First-principles data

## B27 FeB(001) surface, 6.0 Å thin film
DFT (PBE) results
average nearest-neighbour interatomic distance: 1.901 Å
z_max − z_min of the slab's atomic positions: 4.931 Å
smallest interatomic separation: 1.670 Å

## orthorhombic Ti3CN2 (space group Immm)
PET-OMat-S (machine-learned potential) results
lowest optical-branch frequency at the BZ center (negative for an imaginary mode): 236.4 cm^-1

## CuPt-ordered InGaAs2 (space group R3m), (11-20) surface, 10.4 Å film
PBEsol+D3 results
calculated E_gap: 0.87 eV
expt.: Ga0.5In0.5As (alloy): band gap = 0.8 eV (polycrystal, 100 K, direct, n = 5e16 to 2.5e18 cm-3, photoconductivity)

## hexagonal Lu2O3(10-11) surface, 10.9 Å thin film
r2SCAN meta-GGA results
calculated E_gap: 0.21 eV
expt.: bulk Lu2O3 (Ia-3): band gap = 5.5 eV (optical edge)

## Cu (space group Fm-3m), (111) surface, 16.4 Å film
BLYP results
remark: doubtful: it includes the strain energy of another functional's geometry
surface energy γ: 0.70 J/m²
expt.: Cu (Fm-3m): mean surface energy = 1.72 J/m² (polycrystal)

## SrCaAu4O8 (space group I-4), neutral O vacancy (site 2 of 2), 28-atom cell, from the pure elements
DFT (PBEsol) results
formation energy: 2.06 eV

## cubic PdAu(110) surface (space group Pm-3m), 13.7 Å thin film
EAM (force field) results
surface energy γ: 1.24 J/m²

## orthorhombic WGeSi(001) surface (space group Cmcm), 4.6 Å thin film
DFT (PBE) results
work function Φ: 4.76 eV

## TiNbCo4 (space group F-43m), W substituting for Nb, 1 in 4
PET-OMat-S (machine-learned potential) results
substitutional energy: 0.65 eV

## monoclinic ordered Pb3C2Sn0.5Ge0.5 (space group C2)
DFT (PBE) results
ΔH_f: 1.15 eV atom⁻¹

## β-Sn3N4(0001) surface (space group P6_3/m), 5.2 Å thin film
DFT (PBEsol) results
remark: doubtful: the gap is so narrow that the bands may be crossed or inverted
calculated lowest direct band-gap energy E_dir: 0.214 eV
expt.: bulk Sn3N4 (γ, spinel, Fd-3m): band gap = 1.6 eV (direct, approximate)

## trigonal Pb3S2Se (space group P-3m1), V_Pb[0] defect (next to 3 S and 3 Se), cell size N_atoms = 24
DFT (PBEsol) results
average displacement of first-nearest-neighbor atoms away from the defect site: 0.079 Å
maximum host-atom displacement Δr_max: 0.134 Å

## tetragonal MgSb2O6(100) surface (space group P4_2/mnm), 9.4 Å thin film
r2SCAN meta-GGA results
electron affinity: 6.17 eV

## orthorhombic Hf3AlN (space group Cmcm)
r2SCAN meta-GGA results
cell volume per atom: 16.5 Å^3/atom

## rhombohedral ordered ZnSn0.5Ge0.5O3 (space group R3)
DFT-LDA results
calculated E_gap: 1.54 eV

## cubic Cs2NaFeF6(110) surface (space group Fm-3m), 12.3 Å thin film
DFT (PBEsol) results
largest local magnetic moment (spin contribution): 4.119 μ_B

## orthorhombic ordered In0.5Al0.5N(100) surface (space group Pna2_1), 14.3 Å thin film
DFT (PBEsol) results
surface energy γ: 1.78 J/m²

## monoclinic InSbTe3 (space group C2/m), sheet, 1L
PBE+D3(BJ) results
work function Φ: 4.94 eV

## monoclinic PdNi4 (space group C2/m)
PET-OMat-S (machine-learned potential) results
ΔH_f: 0.03 eV atom⁻¹

## triclinic Na6Li2HfO6 (space group P1)
DFT (PBEsol) results
ΔH_f: -1.91 eV atom⁻¹

## rock-salt ZrC (space group Fm-3m), (110) surface, 11.6 Å film
DFT-LDA results
work function Φ: 3.79 eV
expt.: ZrC (Fm-3m): work function = 3.8 eV

## rhombohedral Al2O3(11-20) surface (space group R-3), 4.8 Å thin film
SevenNet-0+D3(BJ) (machine-learned potential) results
surface energy γ: 1.74 J/m²
expt.: Al2O3 (phase not stated): mean surface energy = 0.905 J/m² (face)

## orthorhombic W2MoGe2Si4 (space group Fmm2), V_Si[0] defect (next to 2 Ge, 3 Mo, 3 Si and 2 W), cell size N_atoms = 27
optB86b-vdW results
density of states N(E) averaged over approximately E_F ± 0.4 eV: 0.365 states/eV per atom

## monoclinic ordered Al0.625In0.125Ga0.25P0.25As0.75 (space group Pm)
GFN1-xTB (tight binding) results
bulk modulus B_0: 65 GPa